Q: What does HSEsol give for ScYO3 (P3m1)?
A: The calculated direct gap Eg,dir is 5.850 eV.

Q: What does r²SCANh give for Ge2ZrHfO6 (Pmm2)?
A: The calculated direct gap Eg,dir is 2.837 eV.

Q: What does LDA give for BaOPbS (R3m) (uniaxial strain ε = -1% along [0001])?
A: The calculated direct gap Eg,dir is 1.779 eV.

Q: What does SCAN give for Ga8GeO16Sn (P-1) ((010)-plane biaxial strain: -2%)?
A: The calculated direct gap Eg,dir is 2.900 eV.

Task: estimate the PBE0@PBE result for AlGa2N3 (Cc) (-1.5% axial strain along [100] at fixed cross-section).
Answer: calculated direct gap Eg,dir 4.546 eV
Experimentally, AlGa2N3 (alloy, P63mc) has a band gap of 4.09 eV (film, photoluminescence peak).

Task: estimate the revPBE+D3(BJ) result for CaF4Pb (P4/nmm).
Answer: calculated direct gap Eg,dir 4.255 eV

Task: estimate the HSE result for a sheet of MoSTe.
Answer: calculated direct gap Eg,dir 0.698 eV

Q: What does r²SCAN give for ordered In0.75Al0.25P (P3m1)?
A: The calculated direct gap Eg,dir is 1.627 eV.
When In0.75Al0.25P (alloy, P63mc) is measured, the band gap is 2.05 eV (nanostructure, 300 K, cathodoluminescence).

Q: What does HSE06@PBE give for a freestanding sheet of Bi2GeTe4 (both in-plane lattice constants changed by +1.6%)?
A: The calculated direct gap Eg,dir is 0.999 eV.

Q: What does HSE06@PBE give for InB2P3 (R3)?
A: The calculated direct gap Eg,dir is 1.437 eV.

Task: estimate the HSE06@PBE result for wurtzite cadmium(II) selenide (uniaxial strain ε = -3% along [0001]).
Answer: calculated direct gap Eg,dir 1.460 eV
In the lab, unstrained CdSe (P63mc) shows a band gap of 1.7 eV (300 K).

Q: What does PBE0@PBE give for lithium orthozirconate (Cmcm)?
A: The calculated direct gap Eg,dir is 7.134 eV.

Q: What does HSE give for Ba2O6SnTi (P4/mmm) ((001)-plane biaxial strain: +0.5%)?
A: The calculated direct gap Eg,dir is 3.412 eV.

Task: estimate the r²SCAN result for rocksalt caesium chloride (Fm-3m) (+2% axial strain along [110] at fixed cross-section).
Answer: calculated direct gap Eg,dir 5.494 eV
Experiment gives unstrained CsCl (Pm-3m) a band gap of 8.3 eV.

Task: estimate the HSE06@PBE result for Zn2SiO4 (I4/mmm).
Answer: calculated direct gap Eg,dir 3.782 eV
Measurements on Zn2SiO4 (willemite, R-3) find a band gap of 5.4 eV.

Task: estimate the r²SCAN result for AlAs4Ga4P (Cm).
Answer: calculated direct gap Eg,dir 1.539 eV

Q: What does LAK give for ordered Zr0.5Ti0.5O2 (P-4m2)?
A: The calculated direct gap Eg,dir is 3.007 eV.
Experimentally, Zr0.5Ti0.5O2 (alloy, Pbcn) has a band gap of 3.65 eV (diffuse reflectance at room temperature).

Q: What does PBE0@PBE give for cubic calcium difluoride (uniaxial strain ε = -0.75% along [110])?
A: The calculated direct gap Eg,dir is 10.51 eV.
As measured, unstrained CaF2 (Fm-3m) has a smallest direct gap of 12.1 eV (far-UV reflectance).

Q: What does B3LYP give for Hf2GeSiO8 (I-4m2) (on the lattice of Hf2SnSiO8)?
A: The calculated direct gap Eg,dir is 6.438 eV.

Q: What does PBE+D3(BJ) give for AlAs4BGa2 (Pm) (pressurized to 6 GPa)?
A: The calculated direct gap Eg,dir is 0.613 eV.

Q: What does r²SCAN give for aluminium tantalate (P-4m2)?
A: The calculated direct gap Eg,dir is 3.510 eV.

Q: What does HSE give for BiMnRb (P4/nmm)?
A: The calculated direct gap Eg,dir is 1.065 eV and the maximum atom-resolved spin moment is 4.420 Bohr magnetons.
Experiment gives BiMnRb (P4/nmm) an ordered moment of 4.24 μB (powder, for Mn, 4.2 K, neutron diffraction).

Task: estimate the PBE0 result for magnesia.
Answer: calculated direct gap Eg,dir 7.242 eV
When it is measured, the band gap is 7.8 eV.

Q: What does revTPSS give for AlGa2N4Y (P-42m)?
A: The calculated direct gap Eg,dir is 2.119 eV.

Q: What does GGA-PBE give for tetragonal lanthanum oxide chloride (P4/nmm) ((100)-plane biaxial strain: +4.5%)?
A: The calculated direct gap Eg,dir is 4.142 eV.

Q: What does RPBE+D3 give for a freestanding sheet of BiSbTe3?
A: The calculated direct gap Eg,dir is 1.093 eV.

Q: What does HSE06@PBE give for vacancy-ordered double perovskite cesium hexabromopalladate (Fm-3m)?
A: The calculated direct gap Eg,dir is 1.640 eV.

Q: What does PBE0 give for GeMgTe3 (Pm) ((001)-plane biaxial strain: -2.4%) (remark: doubtful: the step to a band edge, which was taken from another method's bands, may not hold here)?
A: The calculated direct gap Eg,dir is 1.477 eV.

Task: estimate the AM05 result for Al2BGaN4 (P3m1).
Answer: calculated direct gap Eg,dir 3.305 eV

Task: estimate the r²SCAN result for zincblende Si0.5Ge0.5.
Answer: calculated direct gap Eg,dir 2.139 eV

Q: What does HSEsol give for KBa4Bi3O (I4/mcm)?
A: The calculated direct gap Eg,dir is 1.307 eV.

Task: estimate the GGA-PBEsol result for MoNa2O6Si (R3) (same cell size and shape as Na2TiMoO6) (remark: doubtful).
Answer: calculated direct gap Eg,dir 1.466 eV